DFT results

Task: estimate the spin-polarised G0W0@HSE06 result for rhombohedral RbCrO2 (R-3m) (start: HSE06).
Answer: onset of empty d states above EC in HSE06-based G0W0 0.00 eV

Q: What does PBE give for cubic CuS (Fd-3m)?
A: The ρ_calc is 5.49 g/cm^3, the energy relative to competing phases is 857 meV atom⁻¹, the atomisation energy per atom is 2.64 eV/atom and the total DOS at the Fermi energy is 0.82 per eV per atom.
In the lab, CuS (P63/mmc) shows a cohesive energy of 670.2 kJ/mol (298.15 K, atomisation enthalpy at 298 K). In the lab, CuS (hexagonal, P63/mmc) shows a density of 4.6 g/cm³ (298 K).

Task: estimate the PBE result for cubic Sn3Se4 (I-43d).
Answer: total magnetic moment per atom 0.0 μ_B/atom

Task: estimate the HSE06 result for orthorhombic Ti2O3(SO4) (F222).
Answer: formation energy from the elements -2.4 eV/atom

Task: estimate the PBE result for hexagonal Tb3W2B10 (P6/mmm) (remark: 4f moments left out).
Answer: total magnetic moment per atom 0.0 μ_B/atom

Task: estimate the r2SCAN result for tetragonal KNaW4O12 (P4/mmm).
Answer: total magnetic moment per atom 0.0 μ_B/atom

Task: estimate the r2SCAN+rVV10 result for Ni2In-type MnNiGe.
Answer: ρ_calc 8.03 g/cm^3, atomisation energy per atom 4.46 eV/atom and total DOS at the Fermi energy 0.47 per eV per atom

Q: What does a fit to the RPA's screening (on r2SCAN's bands) give for orthorhombic GeNCl (Pca21)?
A: The range-separation parameter μ is 1.28 Å⁻¹.

Task: estimate the r2SCAN+rVV10 result for monoclinic RbCrI3 (P21/c).
Answer: formation energy from the elements -1.0 eV/atom

Task: estimate the HSE06 result for orthorhombic Na2CuP (Cmcm).
Answer: formation energy from the elements -0.4 eV/atom

Task: estimate the PBEsol result for tetragonal ScCr4Fe8 (I4/mmm).
Answer: total magnetic moment per atom 0.5 μ_B/atom

Task: estimate the PBE result for tetragonal La3V2N6 (I4/mmm).
Answer: ρ_calc 6.53 g/cm^3, energy relative to competing phases -153 meV atom⁻¹, atomisation energy per atom 6.31 eV/atom and total DOS at the Fermi energy 0.28 per eV per atom

Q: What does r2SCAN+rVV10 give for trigonal K2Cr2HAsO10 (P31)?
A: The total magnetic moment per atom is 0.0 μ_B/atom.

Q: What does PBE force theorem, mean field give for orthorhombic Sc3Fe4AlGe (I212121) (transition: Curie)?
A: The TC (MFA, magnetic force theorem) is 939 K.

Q: What does r2SCAN+U give for orthorhombic KNiMnOF5 (Imm2)?
A: The formation energy from the elements is -2.4 eV/atom.

Task: estimate the HSEsol result for Rb2Al2Se3S (C2/c).
Answer: formation energy from the elements -1.3 eV/atom

Task: estimate the r2SCAN+U result for CoPd2F6 (P42/mnm).
Answer: ρ_calc 5.37 g/cm^3 and energy relative to competing phases 11 meV atom⁻¹

Task: estimate the PBE result for orthorhombic SnSe (Cmcm).
Answer: calculated minimum direct band gap 0.39 eV
As measured, SnSe (orthorhombic (GeS-type, Pnma)) has a smallest direct gap of 1.07 eV (single crystal, 20 K, photoreflectance).

Q: What does r2SCAN+rVV10 give for Sn2SeS (Pmn21)?
A: The calculated band gap is 0.9 eV.

Q: What does HSE06 give for cubic AlB4O6N (F-43m)?
A: The K_HSE06 is 282 GPa, the shear modulus calculated with the HSE06 hybrid functional is 210 GPa and the HSE06 Young's modulus is 505 GPa.

Q: What does PBE give for BaF2 (P21/m)?
A: The calculated band gap is 6.0 eV.
When BaF2 (Fm-3m) is measured, the band gap is 10.59 eV.

Task: estimate the r2SCAN result for Tl4WO5 (Pc).
Answer: formation energy from the elements -1.4 eV/atom

Q: What does r2SCAN give for Nb7O8 (Cmmm)?
A: The mean atomic volume is 12 Å³/atom.

Q: What does r2SCAN give for Rb2SnH6 (Fm-3m)?
A: The mean atomic volume is 17 Å³/atom.